DFT results

Calculations on α-PbF2 in Pnma with PBE0@PBE yield a calculated E$_{g}$ of 6.3 eV. In the lab, PbF2 (phase not stated) shows a band gap of 5.8 eV (300 K).

Calculations on trigonal CuI in P3m1 with PET-OMAD-S+D3(BJ) (machine-learned potential) yield an atomic volume of 23 Å³/atom. In experiments on CuI (F-43m), the volume is 29.08 Å³/atom (diffraction).